{"compound": "GaRb₄Br₅", "space_group": "I4, #79", "method": "r²SCAN", "remark": "without LO-TO splitting", "highest phonon wavenumber at q = 0 (without LO–TO splitting) [cm^-1]": 128}
{"compound": "La3Rh2In3", "space_group": "P-62m", "method": "PET-OMAD-S (machine-learned potential)", "remark": "without LO-TO splitting", "highest phonon wavenumber at q = 0 (without LO–TO splitting) [cm^-1]": 144}
{"compound": "IrBa₂O₄", "space_group": "I4/mmm, #139", "system": "strained +2.4% in shear between [100] and [001]", "method": "PET-OMat-S (machine-learned potential)", "remark": "without LO-TO splitting", "highest phonon wavenumber at q = 0 (without LO–TO splitting) [cm^-1]": 526}
{"compound": "Li2AlGaI8", "space_group": "C2", "method": "r²SCAN", "remark": "without LO-TO splitting", "highest phonon wavenumber at q = 0 (without LO–TO splitting) [cm^-1]": 340}
{"compound": "MoVC₂", "space_group": "R3m, #160", "method": "PBEsol", "remark": "without LO-TO splitting", "highest phonon wavenumber at q = 0 (without LO–TO splitting) [cm^-1]": 747}
{"compound": "HgSe", "space_group": "P3₂21, #154", "system": "uniaxial strain ε = -0.75% along [11̄00]", "method": "PBEsol", "remark": "without LO-TO splitting", "highest phonon wavenumber at q = 0 (without LO–TO splitting) [cm^-1]": 211, "experiment": "unstrained HgSe (F-43m): highest zone-centre phonon = 132 cm⁻¹ (far-infrared reflectivity)"}
{"compound": "ordered CaSe₀.₂₅Te₀.₇₅", "space_group": "Cmmm, #65", "system": "uniaxial strain ε = -1.5% along [010]", "method": "PBEsol", "remark": "without LO-TO splitting", "highest phonon wavenumber at q = 0 (without LO–TO splitting) [cm^-1]": 244}
{"compound": "Ga₂In₂P₃Sb", "space_group": "R3m, #160", "system": "with the lattice vectors of In₂Ga₂As₃Sb", "method": "PBEsol", "remark": "without LO-TO splitting", "highest phonon wavenumber at q = 0 (without LO–TO splitting) [cm^-1]": 319}
{"compound": "WZrO₄", "space_group": "Pc, #7", "method": "r²SCAN", "remark": "without LO-TO splitting", "highest phonon wavenumber at q = 0 (without LO–TO splitting) [cm^-1]": 699}
{"compound": "YCuGe", "space_group": "P6₃mc, #186", "system": "with the lattice vectors of CuYSn", "method": "HSE06", "remark": "without LO-TO splitting", "highest phonon wavenumber at q = 0 (without LO–TO splitting) [cm^-1]": 190}
{"compound": "PtRu₂Nb", "space_group": "P4/mmm, #123", "system": "strained +3.38% in shear between [100] and [001]", "method": "r²SCAN", "remark": "without LO-TO splitting", "highest phonon wavenumber at q = 0 (without LO–TO splitting) [cm^-1]": 224}
{"compound": "chalcopyrite GaAgS₂", "space_group": "I4̄2d, #122", "system": "+1.5% (110) biaxial strain", "method": "PBEsol", "remark": "without LO-TO splitting", "highest phonon wavenumber at q = 0 (without LO–TO splitting) [cm^-1]": 343, "experiment": "unstrained GaAgS2 (I-42d): highest zone-centre phonon = 368.3 cm⁻¹ (E(TO) mode)"}
{"compound": "GeTe₂", "space_group": "Pbcn, #60", "system": "strained +6.75% in shear between [100] and [001]", "method": "vdW-DF3-opt2", "remark": "without LO-TO splitting", "highest phonon wavenumber at q = 0 (without LO–TO splitting) [cm^-1]": 148}
{"compound": "Pb2In2STe4", "space_group": "R3m", "method": "r2SCAN+rVV10", "remark": "without LO-TO splitting", "highest phonon wavenumber at q = 0 (without LO–TO splitting) [cm^-1]": 212}
{"compound": "Sn₂Lu₂O₇", "space_group": "C2/m, #12", "method": "r²SCAN", "remark": "without LO-TO splitting", "highest phonon wavenumber at q = 0 (without LO–TO splitting) [cm^-1]": 906}
{"compound": "ZrSc₃", "space_group": "Pm3̄m, #221", "method": "SOGGA", "remark": "without LO-TO splitting", "highest phonon wavenumber at q = 0 (without LO–TO splitting) [cm^-1]": 210}